tantalum niobium carbide TaNb5C6 in #187 | PET-OMAD-S (machine-learned potential) | elastic constant C44 71.82 GPa | Poisson's ratio (Hill average) 0.310 | longitudinal speed of sound in a polycrystal 6.877 km/s | transverse speed of sound in a polycrystal 3.610 km/s | elastic Debye temperature 535.2 K
Co-Cu compound CoCu in #129 | optB88-vdW | calculated band gap 0.00 eV
ruthenium cobalt silicide RuCoSi4 in #166, at a pressure of 8 GPa | revTPSS | density of states within about 0.2 eV of the Fermi level 0.346 states/eV per atom
Ga4P3As in Cm | PET-OMat-S (machine-learned potential) | energy of formation -0.39 eV per atom
NiMnAsBr in #156 | DFT (PBEsol) | volume 17.0 Å³ per atom
ScLuSi2O7 in #5, at a pressure of 4 GPa | DFT (PBE) | calculated band gap 4.80 eV
BiK2SbTe4 in #12, in the Tl2BiSbTe4 lattice | PBE0 | calculated smallest direct gap 2.339 eV
SiGe in R3m | DFT-LDA | volume 20.8 Å³ per atom
copper indium gallium oxide Cu2InGaO4 in #164, at a pressure of 3 GPa | GW (G0W0 from PBE) | calculated band gap 1.69 eV
tin hafnium sulfide SnHfS3 in #62, -2% [010] uniaxial strain | DFT (PBEsol) | longest distance from Hf to its first shell of neighbours 2.552 Å | mean transverse strain 0.569 %
rock-salt TaC in #225, at a pressure of 5 GPa | DFT (PBEsol) | density of states within about 0.2 eV of the Fermi level 0.309 states/eV per atom | mean Fermi velocity 9.718 10⁵ m/s | Drude plasma energy (mean over directions) 8.368 eV | resistivity times mean free path, ρλ (mean over directions) 6.905 10⁻¹⁶ Ω m² [measured: TaC (Fm-3m) at ambient pressure: plasma energy 7.9 eV (fit to optical phase data)]
ordered Hf0.75Zr0.25O2 in #115 | GW (G0W0 from PBE) | calculated smallest direct gap 6.078 eV
AlGa3B2N6 in #38 | rev-vdW-DF2 | mean electron mass 0.35 electron masses
hexagonal Ge2Sb2Te5 in P-3m1, +1% uniaxial strain along [1-100] | rev-vdW-DF2 | lattice constant a 4.306 Å | lattice constant c 17.06 Å | density 6.259 g/cm³ | mean distance to the nearest neighbour 3.004 Å | shortest distance from Te to its first shell of neighbours 2.989 Å | longest distance from Te to its first shell of neighbours 3.198 Å [measured: unstrained Ge2Sb2Te5 (trigonal, P-3m1): a = 4.226, c = 17.281 Å (single crystal), density 6.441 g/cm³ (X-ray density)]
B2 NiMn in Pm-3m | r2SCAN meta-GGA | volume 12.5 Å³ per atom [measured: volume 13.23 Å³/atom (diffraction)]
ordered In0.5Ga0.5P in #156, under biaxial strain of +2.4% in the (0001) plane, other dimensions fixed | PET-MAD-S 1.6 (machine-learned potential) (remark: without LO-TO splitting) | top optical phonon 336 cm⁻¹ [measured: unstrained In0.5Ga0.5P (alloy, F-43m): highest zone-centre phonon 372 cm⁻¹ (infrared transmission)]
ε-Bi2O3, +1% (100) biaxial strain | HSE06@PBE | calculated band gap 3.36 eV [measured: unstrained Bi2O3 (δ): band gap 2.75 eV (indirect)]
RuCoNi2 in F-43m, on the lattice of MnCoNi2 | r2SCAN meta-GGA | net moment 1.23 μB per atom
K2FeAlF7 in Imma | r2SCAN meta-GGA | largest spin moment on one atom 3.710 μB
NbSSe in #187, P-6m2-ordered, unlike-pair fraction 5% | DFT-LDA (remark: doubtful) | density of states within about 0.4 eV of the Fermi level 0.704 states/eV per atom
orthorhombic ZnGeN2 in Pna21 | DFT (PBEsol) | hole mass (harmonic mean over directions) 0.478 m_e
cubic diamond (C) | PW91 | calculated band gap 4.16 eV [measured: band gap 5.5 eV (diamond, bulk)]
potassium bismuth zirconium oxide KBiZr2O6 in #225 | DFT (PBE) (remark: doubtful) | hole mass (harmonic mean over directions) 1.591 m_e
Hf3TaNb2C6 in P-3m1, -2.4% biaxial strain in the (11-20) plane | PET-MAD-S 1.6 (machine-learned potential) | energy relative to the unstrained cell 23.06 meV/atom | mean in-plane stress, positive in tension -13.71 GPa